Calculated properties

* YBiSe<sub>3</sub> [Pna2<sub>1</sub>, orthorhombic]: r2SCAN+rVV10 cell volume per atom 28.7 Å³ per atom
* Ca<sub>2</sub>YH<sub>7</sub> [Imm2, orthorhombic]: DFT-r2SCAN cell volume per atom 11.1 Å³ per atom
* pentaniobium trisilicide [I4/mcm, tetragonal]: DFT-r2SCAN cell volume per atom 16.1 Å³ per atom; vs measured: volume = 15.91 Å³/atom (diffraction)
* Cs<sub>4</sub>HgBi<sub>2</sub> [P2<sub>1</sub>/m, monoclinic]: r2SCAN+rVV10 cell volume per atom 48.9 Å³ per atom
* NH<sub>4</sub>WCl<sub>4</sub> [C2, monoclinic]: r2SCAN+rVV10 cell volume per atom 15.6 Å³ per atom
* Mg<sub>2</sub>CrN<sub>3</sub> [Cmc2<sub>1</sub>, orthorhombic]: DFT-r2SCAN cell volume per atom 11.7 Å³ per atom
* Li<sub>5</sub>EuGe<sub>2</sub> [R-3m, rhombohedral]: r2SCAN+rVV10 cell volume per atom 19.7 Å³ per atom
* TiSeS [P3m1, trigonal]: HSE06+D3 cell volume per atom 19.1 Å³ per atom
* Rb<sub>2</sub>Ag<sub>2</sub>SiTe<sub>4</sub> [P2/c, monoclinic]: r2SCAN+rVV10 cell volume per atom 32.6 Å³ per atom
* K<sub>4</sub>LiAlS<sub>4</sub> [I222, orthorhombic]: DFT-PBE cell volume per atom 26.7 Å³ per atom
* RbOH·3H2O [Pc], no spin: r2SCAN+rVV10 cell volume per atom 9.2 Å³ per atom
* WMo<sub>2</sub>B<sub>2</sub> [P4/mbm, tetragonal]: DFT-r2SCAN cell volume per atom 11.4 Å³ per atom
* AgHgOBr [P2<sub>1</sub>/c, monoclinic]: r2SCAN+rVV10 cell volume per atom 20.9 Å³ per atom
* CoRuP [P-62m, hexagonal]: r2SCAN+rVV10 cell volume per atom 11.5 Å³ per atom
* otavite (cadmium(II) carbonate) [R-3c, rhombohedral]: r2SCAN+rVV10 cell volume per atom 11.3 Å³ per atom; vs measured: volume = 11.39 Å³/atom (diffraction)
* chalcopyrite MgSiN2 [I-42d]: DFT-HSE06 cell volume per atom 10.5 Å³ per atom